Simulation summary

Au₂Tm (I4/mmm) by PBE+D3 → lattice constant a 3.645 Å, lattice constant c 8.905 Å [observed: a = 3.644, c = 8.896 Å (diffraction)]
C54 TiSi2 (Fddd) by rVV10 → lattice constant a 4.818 Å, lattice constant b 8.296 Å, lattice constant c 8.578 Å [observed: a = 4.8, b = 8.27, c = 8.55 Å (quoted from Rosenkranz and Frommeyer, on the paper's own axes)]
Ag8GeS6 (Pna21) by r²SCAN-L → lattice constant a 15.286 Å, lattice constant b 7.527 Å, lattice constant c 10.672 Å [observed: a = 15.149, b = 7.476, c = 10.589 Å (diffraction, on the paper's own axes)]
AgBiCl₆Cs₂ double perovskite by r²SCAN+D3 → lattice constant a 10.748 Å [observed: a = 10.793 Å (293 K, diffraction)]